RbAlF4 (P4/mbm): theory against experiment

Volume. Measurements give 13.75 Å³/atom (diffraction), 13.84 Å³/atom (diffraction) and 13.74 Å³/atom (diffraction). Calculations give 13.41 Å³/atom with r2SCAN+rVV10, 12.92 Å³/atom with DFT-LDA, 13.76 Å³/atom with GGA-PBEsol, 13.72 Å³/atom with PET-MAD-S 1.6 (machine-learned potential), 13.45 Å³/atom with r2SCAN0, 14.64 Å³/atom with GGA-PBE, 14.08 Å³/atom with PET-OMat-S+D3(BJ) (machine-learned potential) and 13.68 Å³/atom with r²SCAN.

Lattice constant a. Experiment gives 5.138 Å (diffraction) and 5.123 Å (diffraction). Calculations give 5.103 Å with r²SCAN and 5.123 Å with GGA-PBEsol.

Lattice constant c. Experiment gives 6.282 Å (diffraction), 6.291 Å (diffraction) and 6.283 Å (TlAlF4-related). Calculations give 6.29 Å with r²SCAN and 6.292 Å with GGA-PBEsol.